Calculated properties

At the evGW@r2SCAN level, In2HfSiO7 (Cm, #8) (+1.6% [001] uniaxial strain) shows a calculated smallest direct gap of 5.497 eV.
According to hybrid DFT (HSE06), PbTiO3 (P21/m, #11) has a calculated smallest direct gap of 4.076 eV.
At the GW (G0W0@PBEsol) level, YIn5AlN7 (R3m) (+2% biaxial strain in the (0001) plane) shows a calculated smallest direct gap of 1.013 eV.
According to evGW@r2SCAN, C6H8B2O4 (P-1, #2) (+1.2% (010) biaxial strain) has a calculated smallest direct gap of 6.649 eV.
At the OFR2 level, MgGeAs2 (I-42d, #122) shows a calculated smallest direct gap of 0.991 eV.
At the hybrid DFT (HSE06) level, SrCd2P2 (P-3m1) shows a calculated smallest direct gap of 1.517 eV. Measurements on it find a band gap of 1.29 eV (a direct gap, at 298 K, by photoluminescence, on a powder).
At the hybrid DFT (HSE06) level, Cd5PbS5Te (P3m1, #156) shows a calculated smallest direct gap of 0.930 eV and a hole mass (harmonic mean over directions) of 0.370 m_e.
At the r2SCANh level, stillwellite-type PbBPO5 (pressurized to 1.5 GPa) shows a calculated smallest direct gap of 6.061 eV.
At the hybrid DFT (HSE06) level, Ba4Zr3O10 (I4/mmm, #139) shows a calculated smallest direct gap of 4.913 eV.
At the hybrid DFT (HSE06) level, Ba2UMgS6 (Fm-3m) shows a calculated smallest direct gap of 1.812 eV and a hole mass (harmonic mean over directions) of 0.617 m_e.
According to M06-SX, InGa5Te3Se3 (Cm) has a calculated smallest direct gap of 1.787 eV.
According to HSEsol, C4H9N7 (P21/m, #11) (pressurized to 4 GPa) has a calculated smallest direct gap of 6.107 eV.
At the hybrid DFT (HSE06) level, a sheet of ScSb3Se4Te2 (uniaxially strained in-plane by +2%, normal to a shortest lattice vector) shows a calculated smallest direct gap of 1.689 eV.
According to hybrid DFT (HSE06), CuScSe2 (P3m1, #156) has a calculated smallest direct gap of 2.334 eV and a hole mass (harmonic mean over directions) of 0.452 m_e.
At the DFT (PBEsol) level, ordered Mg0.375Zn0.625S (R3m, #160) shows a calculated smallest direct gap of 2.264 eV.
At the hybrid DFT (HSE06) level, MgCd2Zn4Te7 (R3m, #160) shows a calculated smallest direct gap of 1.766 eV.
According to DFT-LDA, TaCoSi (R-3m, #166) (remark: doubtful: the gap is so narrow that the bands may be crossed or inverted) has a calculated smallest direct gap of 0.070 eV.
According to hybrid DFT (HSE06), ordered Mg0.25Hg0.75Te0.25Se0.75 (Cm, #8) has a calculated smallest direct gap of 0.410 eV.
According to DD-PBE0, CdCu2I4 (I-42m) has a calculated smallest direct gap of 2.730 eV.
At the r2SCAN-L level, Li4OBr2 (I4/mmm, #139) (-1% (110) biaxial strain) shows a calculated smallest direct gap of 5.433 eV.
At the DFT (PBEsol) level, a sheet of Ge2Bi2Se5 (biaxially strained in plane by -0.5%) shows a calculated smallest direct gap of 0.719 eV.
At the DFT-LDA level, ordered Ba1.5Sr0.5SnO3 (P-3m1, #164) shows a calculated smallest direct gap of 2.347 eV.
According to hybrid DFT (HSE06), Ge2HfSiO8 (Pmmm) (on the lattice of Ge2TiSiO8) has a calculated smallest direct gap of 3.736 eV.
According to DFT (r2SCAN), Ba2GaNbO6 (P4/mmm, #123) (uniaxial strain ∥ [100]: -2.4%, transverse dimensions constant) has a calculated smallest direct gap of 1.505 eV.
At the hybrid DFT (HSE06) level, Pb2Cd2SnSe5 (P-1, #2) (pressurized to 2 GPa) shows a calculated smallest direct gap of 1.364 eV.
According to hybrid DFT (HSE06), Li5HF4 (C2/m, #12) has a calculated smallest direct gap of 7.926 eV.
According to hybrid DFT (HSE06), MgCdZn4Se6 (P3m1) has a calculated smallest direct gap of 2.030 eV and a hole mass (harmonic mean over directions) of 0.481 m_e.
According to DFT (r2SCAN), GeSi2 (P-3m1) (-1.2% biaxial strain in the (0001) plane) has a calculated smallest direct gap of 1.015 eV.
According to DD-r2SCANH, NbOCl2 (C2/m, #12) has a calculated smallest direct gap of 2.324 eV.
At the DFT-LDA level, Sc2Si4O11 (P-1, #2) (-0.8% [100] uniaxial strain) shows a calculated smallest direct gap of 3.947 eV.
According to evGW0@PBEsol, Ga2InPAs2 (Imm2, #44) has a calculated smallest direct gap of 1.292 eV.
According to HLE17, ordered Mg0.5Hg0.25Zn0.25Te (R3m, #160) has a calculated smallest direct gap of 1.264 eV.